Simulation summary

Compound; Space group; System; lab value; Functional; Remark; Result
tetragonal NbCo4Al5; P4/mmm, no. 123; -; -; LDA; -; average DOS within approximately ±0.2 eV of the Fermi level 0.532 states/eV per atom
tetragonal CoPtO4; I4_1md, no. 109; without spin polarization; -; r2SCAN; -; "lattice parameter a 6.241 angstrom; c-axis length 6.015 angstrom; ρ_calc 9.016 g cm⁻³; avg. NN distance r_NN 1.889 angstrom"
trigonal Sr2MgTe3; P-3m1, no. 164; P3m1 chemical order, 17% hetero-pairs; -; SevenNet-0 (machine-learned potential); -; formation energy from the elements -1.4 eV atom⁻¹
Au3VSSe3; R3m; -; -; TASK; doubtful; effective mass of electrons 1.63 m_e
trigonal BaEuIrZn6; P3m1, no. 156; constrained to the BaCaIrZn6 lattice; -; HSE06; -; "average DOS within approximately ±0.2 eV of the Fermi level 0.411 states/eV per atom; spin polarization near E_F 4.32 %; maximum local spin moment 6.986 Bohr magnetons"
Pb6CdSnSe8; P2/m; -; -; HSE06; -; computed min. direct gap 0.487 eV
tetragonal Mg2PdAl; P4/mmm, no. 123; -; -; r2SCAN; -; formation energy from the elements -0.4 eV atom⁻¹
tetragonal UNiP2; P4/nmm, no. 129; -; -; r2SCAN; doubtful; V/N 16 Å^3/atom
CrIr3; P63/mmc; +1.5% uniaxial strain along [0001]; -; LDA; -; "average DOS within approximately ±0.2 eV of the Fermi level 0.848 states/eV per atom; maximum local spin moment 0.000 Bohr magnetons"
Al2TeSe; P-6m2; -; -; MACE-MPA-0+D3(BJ) (machine-learned potential); without LO-TO splitting; maximum zone-center phonon frequency (no LO-TO splitting) 400 1/cm
CsS3Cl; R3m; -; -; HSE06; -; computed min. direct gap 2.963 eV
hexagonal SrAg2; P6/mmm, no. 191; -; -; r2SCAN; -; "average DOS within approximately ±0.2 eV of the Fermi level 0.367 states/eV per atom; avg. Fermi velocity v_F 7.503 10⁵ m/s; G_Hill 16.97 GPa; E_VRH 44.92 GPa; elastic stiffness coefficient c11 82.09 GPa; elastic stiffness coefficient c12 51.92 GPa"
tetragonal YPtPO; P4/nmm, no. 129; -; -; mBEEF; -; "reflectance R at λ = 589 nm 13.04 %; real part of the complex refractive index at 589 nm 2.125; optical constant k at λ = 589 nm 0.096; real part of the complex refractive index at 193 nm 2.177; optical constant k at λ = 193 nm 1.217"
Na2HgSnS2Te2; Fmm2; +1.5% uniaxial strain along [001], other dimensions held; -; HSE06; -; computed min. direct gap 0.943 eV
HfSiO4; F-43m; +2.4% uniaxial strain along [110]; unstrained HfSiO4 (I41/amd): volume 10.73 Å³/atom (diffraction); r2SCAN; -; V/N 23 Å^3/atom
KO2I; C2/c; -; -; r2SCAN; -; V/N 21 Å^3/atom
Ti3Re8Al; P3m1; +3% biaxial strain in the (0001) plane; -; PET-OMat-S (machine-learned potential); -; V/N 17 Å^3/atom
cubic K2TeBr6; Fm-3m; -1% uniaxial strain along [001]; unstrained K2TeBr6 (P21/c): optical gap 2.17 eV (optical); DD-PBE0; -; computed band gap 3.4 eV
rhombohedral Sc4Pt2PdCu; R-3m, no. 166; -; -; PET-OMat-S (machine-learned potential); -; "G_Hill 38.98 GPa; E_VRH 105.2 GPa; elastic stiffness coefficient c11 178.2 GPa; elastic stiffness coefficient c12 90.54 GPa; elastic stiffness coefficient c13 80.59 GPa; elastic stiffness coefficient c33 188.2 GPa"
monoclinic C3H3ClN2O3; P2_1/m, no. 11; -; -; rVV10; -; effective mass of electrons 3.78 m_e
tetragonal MgCuSTe; P4/mmm, no. 123; external pressure of 1.5 GPa; -; HSE06; -; V/N 19 Å^3/atom
orthorhombic UCo2Ni2Sn; Imm2, no. 44; (100) biaxial strain, ε_∥ = +3.6%, ε_⊥ = 0; -; PBEsol; doubtful; net magnetic moment μ 0.1 μB per atom
orthorhombic CH4N2O; Pnma, no. 62; -; -; r²SCAN+D3(BJ); -; V/N 8 Å^3/atom
CaTiCl6; R-3m; -; -; r2SCAN; -; formation energy from the elements -2.1 eV atom⁻¹
rhombohedral Ga4Al3N7; R3m, no. 160; -; -; HSEsol; -; "computed min. direct gap 3.509 eV; hole eff. mass (directional harmonic avg.) 0.721 m_e"
orthorhombic TiTaCo; Fmmm, no. 69; under biaxial strain of +4.5% in the (010) plane; -; PBEsol; -; V/N 15 Å^3/atom
orthorhombic Sr3SiO; Imma, no. 74; -; Sr3SiO (Pnma): volume 25.54 Å³/atom (diffraction); r2SCAN; -; V/N 26 Å^3/atom
Ga2TeSe; P-3m1; at 4 GPa; GaTe0.5Se0.5 (alloy, monoclinic, C2/m): band gap 1.8 eV (nanostructure, photoluminescence); HSE12s; -; computed band gap 0.9 eV
tetragonal IrWO4; I4_1md, no. 109; under uniaxial strain of -0.8% in the [100] direction; -; PBEsol; -; V/N 11 Å^3/atom
SrCo3B; Imma; -; -; GAM; -; V/N 15 Å^3/atom
tetragonal Ca2Ti2O5; P4/mmm, no. 123; -; -; PBEsol+DMFT; -; "largest long-lived d-shell local moment in the paramagnetic state 0.151 Bohr magnetons; maximum equal-time d-shell moment 1.321 Bohr magnetons; effective mass enhancement 1.252"
MnIrO4; P2/m; +1% biaxial strain in the (100) plane; -; rVV10; -; "average DOS within approximately ±0.2 eV of the Fermi level 0.471 states/eV per atom; spin polarization near E_F 44.92 %; maximum local spin moment 2.651 Bohr magnetons; E_strained − E_unstrained 2.265 meV per atom; half-trace of the in-plane stress tensor (compression negative) 3.121 GPa"